crystal & symmetry & theory & mean atomic volume [A^3/atom] & measured \\
\hline
RhBa3H5 & #140 & DFT-r2SCAN & 18 & - \\
Lu2NbO5(OH) & Cc & DFT-r2SCAN & 12 & - \\
MnBiO3 & #9 & r²SCAN+U & 12 & - \\
SnPbCs2 & #15 & r²SCAN+rVV10 & 48 & - \\
CaLa4ON4 & Imm2 & DFT-HSE06 & 18 & - \\
CaS2O7 & C2 & DFT-r2SCAN & 15 & - \\
Li5GeN3 & #20 & DFT-r2SCAN & 9 & - \\
InOCl & #59 & rev-vdW-DF2 & 20 & - \\
CoLaSb2 & #129 & DFT-PBE & 25 & - \\
FeCuS2 & #2 & DFT-r2SCAN & 18 & FeCuS2 (I-42d): volume 18.22 Å³/atom (diffraction) \\
Pb2CaTeO6 & #14 & DFT-PBE & 15 & - \\
ZnScAsS & #186 & DFT-r2SCAN & 21 & - \\
RuKS2 & #15 & r²SCAN+rVV10 & 23 & - \\
ScCsO2 & #64 & DFT-PBE & 23 & - \\
AgB5S8 & Imm2 & DFT-r2SCAN & 15 & - \\
Na2S & P21/m & DFT-r2SCAN & 21 & Na2S (Fm-3m): volume 23.39 Å³/atom (diffraction) \\